Computed values

Task: estimate the r2SCAN meta-GGA result for WReB (Ima2, No. 46).
Answer: formation energy from the elements -0.27 eV atom⁻¹

Q: What does HSE06 hybrid DFT give for NH<sub>4</sub>NO<sub>3</sub> (Cmm2, No. 35)?
A: The theoretical smallest direct gap is 5.26 eV.

Task: estimate the r2SCAN meta-GGA result for SrGa<sub>2</sub>Al<sub>2</sub> (I4/mmm, No. 139).
Answer: width of the photon-energy range with indefinite permittivity 0.10 eV, metric chroma (C*) 4, CIELAB lightness 81, CIE a* -4, CIELAB b* -1 and minimum plasma energy over polarizations 2.84 eV

Q: What does HSE06 hybrid DFT give for TlHS (P2<sub>1</sub>/m, No. 11)?
A: The theoretical band gap E<sub>g</sub> is 1.90 eV.

Task: estimate the r2SCAN+D4 result for W<sub>2</sub>MoSe<sub>6</sub> (P-62m, No. 189).
Answer: formation energy from the elements -0.64 eV atom⁻¹

Q: What does r2SCAN, at 300 K with vibrations give for Tm<sub>2</sub>NiAs<sub>2</sub> (P6<sub>3</sub>/mmc, No. 194)?
A: The r2SCAN volume at 300 K including vibrational effects is 19.81 Å³ per atom.
When Tm2NiAs2 (P63/mmc) is measured, the volume is 19.85 Å³/atom (diffraction).

Task: estimate the r2SCAN meta-GGA result for Li<sub>3</sub>AlF<sub>6</sub> (lithium hexafluoroaluminate) (C2/m, No. 12).
Answer: cell volume per atom 9.9 Å³ per atom

Task: estimate the r2SCAN+rVV10 result for K<sub>3</sub>BAs<sub>2</sub> (C2/c, No. 15).
Answer: formation energy from the elements -0.50 eV atom⁻¹